Relaxed structures from a DFT study of interstitial Mo in LiNbO3 (R3c)

They can include metastable forms and reference structures, such as a clean host or a free molecule. Learned potentials proposed many of the starting structures, and made any amorphous part.

A periodic cell (Li16MoNb16O48, charge +2, atomic moments summing to 1.9 μB), relaxed in r2SCAN with forces of up to 0.20 eV/Å left:
81
Lattice="-5.1376 -8.8986 0 -10.2753 0 0 -5.1376 -2.9662 -9.2559" pbc="T T T"
Li -10.225 -2.916 -8.794
Nb -15.379 -5.903 -8.59
Nb -10.112 -5.874 -8.613
Nb -17.909 -10.379 -8.534
Nb -12.807 -10.375 -8.446
O -9.311 -10.572 -7.677
O -17.222 -8.828 -7.705
O -12.07 -8.831 -7.66
O -14.365 -7.255 -7.694
O -9.201 -7.259 -7.691
O -11.891 -6.102 -7.72
O -6.76 -6.088 -7.693
O -14.657 -4.373 -7.678
O -6.672 -2.872 -7.658
O -9.566 -4.363 -7.593
O -11.783 -2.813 -7.599
O -14.464 -10.525 -7.538
Li -10.169 -8.879 -7.144
Li -15.352 -8.844 -6.972
Li -12.743 -4.441 -6.997
Li -7.676 -4.453 -6.934
Nb -7.622 -7.389 -6.264
Nb -12.755 -7.295 -6.342
Nb -5.057 -3.043 -6.275
Nb -10.227 -2.957 -6.132
O -10.946 -10.35 -5.412
O -8.631 -8.791 -5.427
O -13.74 -8.735 -5.396
O -16.215 -7.575 -5.406
O -11.096 -7.52 -5.363
O -8.31 -5.879 -5.357
O -13.467 -5.844 -5.37
O -16.052 -10.322 -5.293
O -11.226 -4.335 -5.291
O -6.057 -4.347 -5.326
O -8.538 -3.159 -5.281
O -13.698 -3.134 -5.326
Li -17.919 -10.347 -4.667
Li -15.321 -5.943 -4.66
Li -10.183 -5.9 -4.662
Li -7.662 -1.496 -4.641
Nb -10.274 -8.952 -4.194
Nb -15.197 -8.844 -4.033
Nb -12.787 -4.428 -3.915
Nb -7.63 -4.441 -3.913
O -6.71 -8.993 -3.164
O -14.646 -7.321 -3.06
O -9.325 -4.681 -3.053
O -4.236 -4.643 -3.059
O -9.177 -1.342 -3.069
O -4.105 -1.267 -3.057
O -11.822 -9.085 -3.035
O -9.511 -7.469 -2.997
O -6.74 -5.922 -3
O -11.81 -5.819 -3.011
O -12.135 -2.916 -3.017
O -6.935 -2.944 -3.002
Li -10.209 -2.939 -2.353
Li -12.785 -7.446 -2.34
Li -5.028 -2.92 -2.333
Mo -7.683 -7.566 -2.051
Nb -2.46 -1.359 -1.714
Li -10.312 -8.94 -1.639
Nb -10.282 -5.89 -1.631
Nb -5.009 -5.869 -1.618
Nb -7.68 -1.478 -1.61
O -6.052 -7.341 -0.756
O -8.663 -2.845 -0.752
O -13.455 -8.816 -0.738
O -11.142 -7.36 -0.733
O -13.665 -6.092 -0.711
O -8.533 -6.091 -0.724
O -10.923 -4.381 -0.728
O -5.765 -4.394 -0.728
O -3.562 -2.775 -0.738
O -11.113 -1.604 -0.733
O -5.978 -1.551 -0.721
O -8.568 -8.818 -0.618
Li -15.322 -8.883 -0.01
Li -7.624 -4.41 -0.018
Li -2.535 -4.384 -0.003

A periodic cell (Li38MoNb38O114, charge +2, atomic moments summing to 1.9 μB), relaxed in r2SCAN with forces of up to 0.10 eV/Å left:
191
Lattice="7.7065 10.3818 4.6279 12.8441 -1.4831 -4.6279 -5.1376 11.8649 -4.6279" pbc="T T T"
O 8.619 11.705 -7.831
O 8.371 8.945 -7.663
O 6.099 10.57 -7.681
Li 5.188 8.898 -6.938
Li 10.275 8.901 -6.942
Mo 7.682 13.187 -6.706
Nb 7.761 10.46 -6.333
Li 5.048 11.826 -6.279
Nb 10.345 14.869 -6.273
Nb 10.268 5.946 -6.246
Nb 2.545 10.364 -6.243
O 12.167 3.002 -5.376
O 9.283 4.573 -5.363
O 6.817 5.755 -5.361
O 4.451 7.484 -5.372
O 9.589 7.492 -5.376
O 1.592 9.006 -5.351
O 11.844 9.025 -5.368
O 6.661 9.075 -5.368
O -0.867 10.194 -5.37
O 4.247 10.309 -5.355
O 9.374 10.259 -5.364
O 1.896 11.929 -5.378
O 12.18 11.927 -5.378
O 4.212 13.402 -5.377
O 9.302 13.407 -5.406
O 6.83 14.647 -5.404
O 11.958 14.663 -5.352
O 9.594 16.338 -5.364
O 11.852 17.892 -5.374
O 11.937 5.742 -5.332
O 6.805 11.935 -5.266
Li 10.296 2.989 -4.674
Li 7.689 7.477 -4.675
Li 2.597 7.422 -4.605
Li 12.836 7.424 -4.627
Li 0.045 11.83 -4.633
Li 10.315 11.861 -4.609
Li 7.706 16.321 -4.626
Li 12.862 16.314 -4.591
Nb 10.229 -0.09 -4.185
Li 5.129 11.9 -4.192
Nb 7.714 4.487 -3.961
Nb 12.867 4.458 -3.973
Nb 5.214 8.926 -3.958
Nb -2.433 13.35 -4.006
Nb -0.003 8.894 -3.915
Nb 10.268 8.905 -3.935
Nb 2.573 13.345 -3.928
Nb 12.852 13.337 -3.919
Nb 10.276 17.8 -3.915
Nb 15.416 17.792 -3.923
Nb 7.669 13.352 -3.842
O 5.84 1.544 -3.066
O 13.776 2.97 -3.052
O 3.585 3.082 -3.062
O 8.712 3.072 -3.068
O 11.181 4.215 -3.071
O 6.045 4.279 -3.055
O 6.149 7.545 -3.054
O 11.27 7.543 -3.059
O 3.477 8.699 -3.069
O 8.597 8.718 -3.05
O 0.696 10.44 -3.052
O 10.954 10.444 -3.058
O -1.562 11.972 -3.061
O 0.904 13.164 -3.061
O 11.164 13.16 -3.065
O -1.845 14.886 -3.072
O 3.251 14.893 -3.062
O 0.985 16.428 -3.054
O 6.135 16.427 -3.057
O 3.466 17.61 -3.053
O 13.732 17.605 -3.06
O 8.678 -0.18 -3.038
O 10.982 1.414 -3.016
O 3.256 5.975 -3.043
O 8.408 5.976 -3.043
O 13.53 5.951 -3.033
O 0.987 7.529 -3.045
O -1.676 8.726 -3.036
O 13.724 8.696 -3.04
O 16.096 10.427 -3.045
O 5.797 10.46 -2.988
O 3.567 12.014 -3.002
O 8.679 11.982 -3.036
O 13.843 11.968 -3.046
O 16.303 13.181 -3.04
O 8.4 14.901 -3.043
O 13.527 14.875 -3.046
O 11.27 16.424 -3.05
O 16.409 16.428 -3.046
O 8.602 17.621 -3.05
O 10.975 19.334 -3.048
O 6.014 13.209 -2.947
Li 7.702 1.455 -2.354
Li 0.015 5.928 -2.33
Li 10.302 5.946 -2.326
Li 15.406 5.938 -2.314
Li 5.139 5.956 -2.336
Li 2.594 10.368 -2.343
Li 7.699 10.376 -2.304
Li 12.834 10.361 -2.319
Li 0.035 14.805 -2.297
Li 10.283 14.824 -2.327
Li 15.409 14.832 -2.325
Li 5.123 14.859 -2.284
Li 7.713 19.278 -2.307
Nb 5.192 2.98 -1.66
Nb 10.2 3.009 -1.666
Nb 18.009 7.321 -1.668
Nb 0.046 2.978 -1.642
Nb 7.718 7.422 -1.614
Nb 12.833 7.404 -1.61
Nb 2.592 7.452 -1.64
Nb 0.017 11.853 -1.605
Nb 10.28 11.856 -1.609
Nb 15.389 11.869 -1.63
Nb 2.581 16.312 -1.604
Nb 7.712 16.318 -1.595
Nb 12.831 16.33 -1.615
Nb 5.156 20.747 -1.607
Nb 5.131 11.862 -1.51
O 1.922 0.054 -0.76
O 4.192 1.588 -0.767
O 1.714 2.797 -0.774
O 6.849 2.79 -0.76
O 11.828 6.03 -0.756
O 17.251 8.916 -0.797
O 19.577 10.478 -0.796
O 17.11 11.719 -0.764
O 4.465 4.494 -0.746
O 9.57 4.485 -0.726
O 6.711 6.048 -0.734
O 1.576 6.061 -0.733
O 4.244 7.227 -0.734
O 9.386 7.224 -0.735
O 14.512 7.203 -0.736
O 12.169 8.946 -0.728
O 1.878 8.957 -0.735
O 7.033 8.952 -0.735
O 4.143 10.477 -0.698
O 9.29 10.491 -0.737
O 14.441 10.493 -0.735
O 1.68 11.68 -0.719
O 6.823 11.694 -0.696
O 11.964 11.675 -0.743
O 4.429 13.409 -0.683
O 9.599 13.399 -0.743
O 14.729 13.398 -0.734
O 1.575 14.952 -0.736
O 6.713 14.965 -0.723
O 11.857 14.95 -0.739
O 4.253 16.137 -0.734
O 9.388 16.143 -0.727
O 1.886 17.854 -0.743
O 7.025 17.865 -0.731
O 4.15 19.399 -0.725
O 1.672 20.588 -0.736
Li 2.583 4.448 -0.063
Li 7.703 4.454 0.031
Li 5.143 8.887 -0.018
Li 10.281 8.892 0
Li 15.363 8.859 -0.007
Li 2.566 13.347 0.005
Li 12.842 13.345 -0.019
Li 7.716 13.356 0.003
Li 5.143 17.795 0.005
Nb 5.15 5.892 0.657
Nb 10.289 5.937 0.716
Nb 2.56 10.364 0.72
Nb 7.731 10.363 0.714
Nb 12.845 10.382 0.691
Nb 5.142 14.842 0.722
Nb 10.296 14.829 0.691
O 3.436 5.73 1.559
O 5.824 7.449 1.569
O 10.983 7.468 1.578
O 3.555 8.991 1.573
O 8.72 8.996 1.581
O 13.866 9.023 1.568
O 6.041 10.177 1.572
O 11.186 10.194 1.574
O 8.414 11.908 1.571
O 6.143 13.472 1.564
O 8.604 14.641 1.561
O 5.829 16.387 1.593
Li 5.16 11.859 2.161
Li 7.736 7.395 2.315
Li 10.294 11.86 2.27
Li 7.76 10.384 4.57

A periodic cell (Li16MoNb16O48, charge +1, atomic moments summing to 0.9 μB), relaxed in r2SCAN with forces of up to 0.27 eV/Å left:
81
Lattice="-5.1376 -8.8986 0 -10.2753 0 0 -5.1376 -2.9662 -9.2559" pbc="T T T"
Nb -15.443 -5.835 -8.883
Nb -18.013 -10.527 -8.6
Nb -12.866 -10.456 -8.548
Nb -10.299 -5.98 -8.499
O -9.409 -10.627 -7.684
O -17.171 -8.988 -7.733
O -12.24 -8.861 -7.695
O -14.606 -7.299 -7.696
O -6.744 -6.188 -7.681
O -14.789 -4.477 -7.67
O -9.6 -4.377 -7.672
O -11.85 -2.926 -7.682
O -14.567 -10.464 -7.578
O -9.271 -7.308 -7.626
O -11.945 -6.156 -7.598
O -6.781 -2.904 -7.631
Li -10.317 -8.91 -6.979
Li -7.726 -4.565 -6.952
Li -12.872 -4.5 -6.954
Mo -15.423 -8.811 -6.582
Nb -13.017 -7.491 -6.306
Nb -7.589 -7.532 -6.346
Li -15.469 -5.856 -6.291
Nb -10.289 -3.074 -6.225
Nb -5.144 -2.986 -6.233
O -10.974 -10.379 -5.365
O -8.661 -8.83 -5.362
O -13.684 -5.945 -5.356
O -8.314 -5.91 -5.362
O -6.063 -4.422 -5.35
O -13.746 -3.209 -5.364
O -16.189 -10.375 -5.345
O -11.235 -7.69 -5.33
O -11.295 -4.394 -5.346
O -8.635 -3.2 -5.336
O -13.805 -8.965 -5.203
O -16.17 -7.411 -5.204
Li -10.259 -5.993 -4.693
Li -7.671 -1.617 -4.597
Li -2.62 -1.545 -4.619
Li -5.103 -5.996 -4.152
Nb -10.286 -8.835 -4.054
Nb -7.729 -4.601 -3.954
Nb -12.88 -4.514 -3.918
Nb -15.406 -8.942 -3.796
O -9.59 -7.39 -3.051
O -11.885 -5.879 -3.07
O -9.401 -4.712 -3.069
O -12.219 -2.968 -3.051
O -7.044 -2.975 -3.08
O -4.182 -1.412 -3.057
O -11.926 -9.172 -3.032
O -6.861 -9.094 -3.017
O -4.252 -4.693 -2.965
O -14.712 -7.415 -2.881
O -6.7 -5.845 -2.946
O -9.341 -1.462 -2.946
Li -10.333 -3.077 -2.515
Li -12.809 -7.492 -2.335
Li -7.717 -7.434 -2.304
Li -5.183 -3.034 -2.349
Nb -7.64 -1.549 -1.704
Nb -2.757 -1.496 -1.693
Nb -10.297 -6.003 -1.625
Nb -5.134 -5.964 -1.489
O -11.294 -7.375 -0.776
O -11.013 -4.423 -0.818
O -11.236 -1.642 -0.784
O -13.516 -8.926 -0.729
O -8.46 -8.867 -0.692
O -8.646 -6.161 -0.717
O -8.664 -2.946 -0.725
O -3.573 -2.878 -0.705
O -6.042 -1.744 -0.71
O -6.157 -7.331 -0.644
O -13.74 -6.118 -0.627
O -5.836 -4.424 -0.649
Li -12.843 -4.453 -0.027
Li -7.708 -4.532 -0.03
Li -5.21 -0.077 -0.022
Li -0.022 -0.006 -0.017

A periodic cell (Li38MoNb38O114, charge +1, atomic moments summing to 0.9 μB), relaxed in r2SCAN with forces of up to 0.14 eV/Å left:
191
Lattice="7.7065 10.3818 4.6279 12.8441 -1.4831 -4.6279 -5.1376 11.8649 -4.6279" pbc="T T T"
O 8.386 8.957 -7.671
O 6.133 10.533 -7.681
O 8.582 11.705 -7.655
Li 5.141 8.937 -6.954
Li 10.27 8.9 -6.963
Li 7.658 13.341 -6.935
Nb 10.26 5.891 -6.278
Nb 10.181 14.867 -6.303
Nb 2.562 10.373 -6.193
Nb 7.656 10.389 -6.248
O 12.159 3.036 -5.356
O 9.262 4.549 -5.38
O 6.823 5.761 -5.373
O 11.939 5.755 -5.367
O 9.579 7.454 -5.373
O 6.694 9.011 -5.366
O 11.851 8.998 -5.396
O 9.353 10.186 -5.372
O 12.119 11.94 -5.431
O 9.297 13.483 -5.358
O 6.816 14.661 -5.357
O 11.945 14.75 -5.439
O 9.568 16.386 -5.368
O 11.829 17.94 -5.363
O 4.44 7.481 -5.343
O 1.59 8.999 -5.315
O -0.902 10.204 -5.346
O 4.258 10.2 -5.337
O 1.902 11.919 -5.319
O 7.029 11.935 -5.337
O 4.147 13.473 -5.349
Li 10.232 2.919 -4.659
Li 12.827 7.409 -4.676
Li 10.254 11.841 -4.677
Li 12.807 -1.465 -4.605
Li 2.57 7.388 -4.589
Li 7.675 7.41 -4.623
Li 0.007 11.86 -4.608
Li 5.144 11.871 -4.62
Li 7.7 16.303 -4.575
Li 12.84 16.405 -4.631
Nb 12.786 13.467 -4.206
Nb 12.795 4.472 -3.961
Nb 10.23 8.83 -3.994
Nb 10.213 0.052 -3.943
Nb 7.703 4.45 -3.927
Nb -0.006 8.883 -3.916
Nb 5.137 8.918 -3.904
Nb -2.598 13.348 -3.908
Nb 7.726 13.346 -3.907
Nb 2.593 13.351 -3.892
Nb 10.271 17.798 -3.905
Nb 15.433 17.813 -3.934
O 8.696 3.093 -3.054
O 13.812 3.103 -3.052
O 3.234 6.003 -3.059
O 8.38 5.99 -3.057
O 13.517 6.029 -3.064
O 11.265 7.525 -3.075
O -1.693 8.714 -3.05
O 0.674 10.45 -3.056
O 11.053 10.41 -3.149
O 16.031 10.458 -3.083
O -1.594 11.985 -3.052
O 13.721 12.041 -3.102
O 0.9 13.172 -3.05
O 11.251 13.194 -3.053
O -1.907 14.91 -3.057
O 8.393 14.907 -3.05
O 16.399 16.425 -3.054
O 13.736 17.611 -3.063
O 8.59 -0.192 -3.001
O 10.943 1.571 -3.05
O 3.598 3.114 -2.972
O 6.056 4.265 -2.991
O 11.163 4.301 -3.038
O 0.976 7.54 -3.02
O 6.135 7.538 -3.046
O 3.466 8.739 -3.029
O 8.602 8.734 -3.046
O 13.71 8.851 -2.997
O 5.842 10.448 -3.026
O 3.584 11.981 -3.023
O 8.743 12.014 -3.031
O 6.044 13.176 -3.031
O 16.309 13.176 -3.024
O 13.494 14.834 -3.036
O 3.28 14.892 -3.025
O 6.128 16.445 -3.038
O 11.264 16.429 -3.045
O 0.99 16.451 -3.043
O 3.45 17.625 -3.041
O 8.594 17.624 -3.044
O 10.955 19.337 -3.037
O 5.857 1.535 -2.922
Li -0.018 14.825 -2.515
Li 7.735 1.482 -2.282
Li 0.016 5.918 -2.332
Li 5.12 5.928 -2.334
Li 10.238 5.937 -2.295
Li 15.422 5.951 -2.302
Li 2.563 10.379 -2.32
Li 7.741 10.404 -2.298
Li 5.163 14.838 -2.293
Li 10.258 14.8 -2.299
Li 15.401 14.831 -2.336
Li 7.694 19.26 -2.275
Mo 12.852 10.518 -1.984
Nb 10.388 11.781 -1.69
Nb 15.297 11.835 -1.675
Li 12.832 13.488 -1.657
Nb -0.003 2.955 -1.606
Nb 10.279 2.967 -1.599
Nb 2.595 7.371 -1.633
Nb 7.697 7.415 -1.602
Nb 12.837 7.36 -1.633
Nb 17.983 7.43 -1.602
Nb -0.007 11.841 -1.635
Nb 5.168 11.877 -1.605
Nb 2.599 16.349 -1.621
Nb 7.726 16.31 -1.591
Nb 12.854 16.37 -1.613
Nb 5.147 20.787 -1.601
Nb 5.151 2.972 -1.507
O 12.086 8.966 -0.751
O 1.605 14.936 -0.764
O 1.866 0.062 -0.713
O 4.157 1.6 -0.681
O 1.675 2.786 -0.73
O 6.837 2.819 -0.667
O 4.444 4.528 -0.69
O 9.593 4.516 -0.732
O 11.859 6.044 -0.72
O 1.574 6.061 -0.721
O 6.716 6.066 -0.713
O 4.257 7.25 -0.729
O 9.386 7.229 -0.744
O 14.49 7.246 -0.726
O 1.893 8.957 -0.724
O 7.046 8.975 -0.734
O 17.292 8.951 -0.721
O 4.16 10.525 -0.701
O 9.36 10.513 -0.729
O 19.555 10.513 -0.727
O 17.046 11.637 -0.719
O 1.658 11.691 -0.747
O 6.85 11.694 -0.741
O 4.467 13.414 -0.725
O 9.695 13.435 -0.736
O 14.611 13.385 -0.741
O 11.952 14.932 -0.716
O 6.728 14.957 -0.723
O 4.248 16.15 -0.721
O 9.403 16.145 -0.731
O 1.871 17.851 -0.727
O 7.028 17.865 -0.729
O 4.13 19.405 -0.739
O 1.674 20.589 -0.724
O 14.474 10.369 -0.598
O 12.108 11.929 -0.607
Li 2.561 4.452 -0.025
Li 7.722 4.466 0.001
Li 5.167 8.908 0.008
Li 10.248 8.888 0.035
Li 2.577 13.33 -0.035
Li 7.777 13.348 -0.037
Li 5.15 17.808 -0.009
Li 15.449 8.837 0.066
Li 12.899 13.348 0.448
Nb 10.276 5.932 0.715
Nb 5.131 5.953 0.723
Nb 2.577 10.35 0.654
Nb 7.718 10.393 0.711
Nb 5.123 14.808 0.719
Nb 10.268 14.757 0.674
Nb 12.89 10.385 0.798
O 3.441 5.79 1.573
O 5.824 7.497 1.587
O 10.953 7.474 1.584
O 3.546 9.032 1.592
O 8.708 9.024 1.573
O 6.04 10.216 1.584
O 11.159 10.21 1.609
O 8.405 11.932 1.584
O 6.126 13.464 1.594
O 8.608 14.643 1.581
O 5.829 16.372 1.582
O 13.816 8.979 1.674
Li 7.709 7.445 2.314
Li 5.091 11.886 2.343
Li 10.286 11.878 2.321

A periodic cell (Li16MoNb16O48), relaxed in r2SCAN with forces of up to 0.15 eV/Å left:
81
Lattice="-5.1376 -8.8986 0 -10.2753 0 0 -5.1376 -2.9662 -9.2559" pbc="T T T"
Li -10.329 -3.044 -9.247
Nb -15.424 -5.864 -8.867
Nb -18.037 -10.55 -8.621
Nb -12.789 -10.441 -8.609
Nb -10.289 -5.97 -8.458
O -9.422 -10.633 -7.692
O -14.544 -10.464 -7.692
O -17.176 -9.032 -7.706
O -12.205 -8.863 -7.692
O -14.632 -7.348 -7.676
O -6.749 -6.207 -7.662
O -14.78 -4.504 -7.656
O -11.845 -2.925 -7.686
O -6.77 -2.911 -7.654
O -9.261 -7.337 -7.629
O -11.964 -6.187 -7.604
O -9.618 -4.414 -7.628
Li -10.305 -8.901 -6.987
Li -7.759 -4.577 -6.956
Li -12.804 -4.515 -6.919
Mo -15.434 -8.916 -6.535
Nb -7.551 -7.573 -6.347
Nb -13.056 -7.536 -6.314
Li -15.479 -5.873 -6.289
Nb -10.257 -2.843 -6.278
Nb -5.158 -2.99 -6.237
O -10.978 -10.381 -5.362
O -13.669 -5.963 -5.365
O -8.322 -5.92 -5.353
O -6.08 -4.423 -5.362
O -8.679 -8.829 -5.349
O -11.25 -7.685 -5.32
O -11.34 -4.326 -5.346
O -13.786 -3.197 -5.344
O -8.643 -3.169 -5.344
O -16.306 -10.364 -5.18
O -13.787 -9.019 -5.192
O -16.146 -7.394 -5.214
Li -10.29 -5.932 -4.797
Li -7.649 -1.63 -4.583
Li -2.7 -1.552 -4.567
Li -5.078 -5.981 -4.171
Nb -10.289 -8.811 -4.058
Nb -7.765 -4.614 -3.985
Nb -12.778 -4.505 -3.985
Nb -15.444 -8.945 -3.803
O -11.874 -5.893 -3.064
O -9.418 -4.691 -3.07
O -7.047 -2.965 -3.082
O -11.924 -9.166 -3.02
O -9.577 -7.389 -3.043
O -6.709 -5.818 -2.964
O -4.235 -4.702 -2.982
O -12.236 -2.967 -3.016
O -4.189 -1.405 -3.047
O -6.874 -9.06 -2.948
O -14.714 -7.409 -2.893
O -9.347 -1.444 -2.924
Li -10.336 -3.05 -2.528
Li -12.822 -7.499 -2.356
Li -5.171 -3.055 -2.362
Li -7.704 -7.404 -2.293
Nb -7.621 -1.572 -1.724
Nb -2.764 -1.499 -1.683
Nb -10.299 -6.006 -1.624
Nb -5.081 -5.902 -1.55
O -11.281 -7.381 -0.769
O -11.024 -4.443 -0.798
O -11.24 -1.672 -0.76
O -13.516 -8.931 -0.733
O -8.463 -8.87 -0.683
O -6.145 -7.315 -0.69
O -8.627 -6.14 -0.741
O -5.828 -4.422 -0.663
O -8.664 -2.954 -0.718
O -3.582 -2.875 -0.679
O -6.046 -1.746 -0.694
O -13.722 -6.118 -0.624
Li -15.435 -8.915 -0.072
Li -7.675 -4.522 -0.034
Li -2.581 -4.444 -0.007

A periodic cell (Li38MoNb38O114), relaxed in r2SCAN with forces of up to 0.10 eV/Å left:
191
Lattice="7.7065 10.3818 4.6279 12.8441 -1.4831 -4.6279 -5.1376 11.8649 -4.6279" pbc="T T T"
O 8.385 8.951 -7.676
O 6.137 10.527 -7.693
O 8.579 11.717 -7.649
Li 5.132 8.934 -6.972
Li 10.268 8.9 -6.976
Li 7.656 13.35 -6.943
Nb 10.267 5.879 -6.283
Nb 7.645 10.388 -6.262
Nb 10.183 14.869 -6.312
Nb 2.549 10.371 -6.206
O 12.152 3.029 -5.366
O 9.264 4.538 -5.395
O 6.822 5.748 -5.384
O 11.94 5.755 -5.37
O 9.571 7.441 -5.385
O 4.441 7.473 -5.358
O 6.694 9.003 -5.379
O 11.848 8.998 -5.415
O 4.254 10.194 -5.354
O 9.355 10.185 -5.381
O 12.121 11.932 -5.441
O 4.147 13.469 -5.365
O 9.295 13.48 -5.364
O 6.818 14.661 -5.366
O 11.933 14.736 -5.425
O 9.561 16.395 -5.381
O 11.822 17.935 -5.381
O 1.586 8.991 -5.322
O -0.913 10.206 -5.337
O 1.897 11.914 -5.329
O 7.026 11.931 -5.344
Li 10.235 2.91 -4.67
Li 12.85 7.42 -4.68
Li 10.264 11.846 -4.677
Li 7.678 16.371 -4.666
Li 12.792 -1.466 -4.606
Li 2.574 7.375 -4.604
Li 7.665 7.398 -4.633
Li 0.003 11.857 -4.613
Li 5.141 11.87 -4.645
Li 12.833 16.396 -4.649
Nb 12.831 13.447 -4.224
Nb 10.208 0.057 -3.962
Nb 10.217 8.827 -4.016
Nb 7.708 4.443 -3.935
Nb 12.815 4.514 -3.928
Nb -0.008 8.871 -3.924
Nb 5.132 8.915 -3.921
Nb -2.605 13.349 -3.909
Nb 7.748 13.344 -3.92
Nb 2.599 13.351 -3.908
Nb 10.256 17.8 -3.929
Nb 15.433 17.802 -3.941
O 10.947 1.561 -3.059
O 8.696 3.08 -3.068
O 13.812 3.097 -3.059
O 3.234 6 -3.074
O 8.389 5.98 -3.062
O 6.126 7.531 -3.067
O 11.272 7.534 -3.095
O -1.697 8.706 -3.058
O 8.593 8.727 -3.062
O 13.729 8.848 -3.122
O 0.672 10.439 -3.067
O 11.06 10.372 -3.138
O 16.073 10.457 -3.11
O -1.593 11.986 -3.059
O 13.695 11.991 -3.092
O 0.902 13.165 -3.068
O 11.266 13.161 -3.053
O -1.902 14.911 -3.059
O 0.987 16.441 -3.05
O 6.148 16.436 -3.053
O 11.256 16.439 -3.058
O 16.394 16.416 -3.059
O 3.471 17.601 -3.068
O 8.587 17.63 -3.056
O 13.729 17.605 -3.074
O 10.943 19.337 -3.052
O 8.594 -0.2 -3.003
O 3.597 3.117 -2.976
O 6.059 4.268 -3.008
O 11.16 4.293 -3.043
O 13.509 6.017 -3.04
O 0.967 7.526 -3.026
O 3.462 8.733 -3.049
O 5.853 10.443 -3.048
O 3.59 11.973 -3.046
O 8.756 12.005 -3.048
O 6.053 13.177 -3.048
O 16.3 13.152 -3.036
O 13.497 14.821 -3.037
O 3.29 14.872 -3.026
O 8.41 14.894 -3.049
O 5.845 1.547 -2.921
Li -0.006 14.822 -2.514
Li 5.117 5.917 -2.35
Li 2.564 10.372 -2.351
Li 7.726 1.476 -2.303
Li 0.01 5.904 -2.32
Li 10.297 5.954 -2.28
Li 15.389 5.966 -2.303
Li 7.751 10.401 -2.304
Li 5.173 14.844 -2.307
Li 10.276 14.777 -2.315
Li 15.405 14.801 -2.333
Li 7.685 19.264 -2.283
Mo 12.845 10.406 -1.945
Nb 12.858 7.608 -1.68
Nb 10.427 11.756 -1.701
Nb 15.255 11.769 -1.693
Li 12.833 13.463 -1.669
Nb 2.639 16.394 -1.675
Nb -0.015 2.971 -1.604
Nb 10.279 2.975 -1.611
Nb 2.596 7.356 -1.648
Nb 7.688 7.415 -1.615
Nb 17.991 7.419 -1.619
Nb 0.002 11.839 -1.646
Nb 5.184 11.889 -1.643
Nb 7.725 16.3 -1.606
Nb 12.853 16.36 -1.629
Nb 5.134 20.803 -1.591
Nb 5.158 2.954 -1.516
O 1.908 8.955 -0.759
O 1.681 11.701 -0.783
O 6.848 11.702 -0.753
O 14.625 13.348 -0.756
O 1.608 14.952 -0.781
O 1.84 0.064 -0.69
O 4.155 1.604 -0.674
O 1.676 2.784 -0.737
O 6.844 2.828 -0.667
O 4.444 4.524 -0.704
O 9.59 4.51 -0.74
O 1.57 6.057 -0.723
O 6.706 6.06 -0.731
O 11.805 6.131 -0.732
O 4.258 7.247 -0.743
O 9.345 7.248 -0.727
O 14.474 7.282 -0.741
O 17.298 8.928 -0.725
O 7.037 8.976 -0.748
O 4.182 10.509 -0.745
O 9.342 10.524 -0.736
O 19.555 10.507 -0.736
O 17.035 11.609 -0.733
O 4.475 13.411 -0.743
O 9.705 13.419 -0.734
O 11.951 14.922 -0.73
O 6.732 14.954 -0.732
O 4.254 16.143 -0.721
O 9.405 16.137 -0.745
O 1.872 17.855 -0.742
O 7.029 17.858 -0.74
O 4.124 19.404 -0.736
O 1.672 20.584 -0.733
O 11.955 8.996 -0.583
O 14.483 10.314 -0.577
O 12.135 11.923 -0.615
Li 2.588 13.342 -0.057
Li 2.557 4.446 -0.034
Li 7.744 4.487 -0.003
Li 5.181 8.893 -0.004
Li 7.779 13.348 -0.039
Li 5.151 17.804 -0.023
Li 15.466 8.82 0.083
Li 10.163 8.893 0.075
Li 12.912 13.337 0.439
Nb 10.38 5.96 0.649
Nb 2.637 10.356 0.601
Nb 5.129 5.94 0.707
Nb 7.716 10.406 0.697
Nb 10.265 14.743 0.656
Nb 5.109 14.802 0.715
Nb 12.839 10.377 0.795
O 3.44 5.79 1.57
O 5.829 7.485 1.568
O 10.93 7.488 1.62
O 3.553 9.024 1.569
O 8.697 9.036 1.572
O 6.033 10.217 1.568
O 8.398 11.933 1.576
O 6.124 13.463 1.585
O 8.609 14.639 1.572
O 5.825 16.363 1.576
O 13.797 8.992 1.69
O 11.136 10.264 1.677
Li 7.729 7.429 2.278
Li 5.098 11.888 2.342
Li 10.269 11.907 2.346
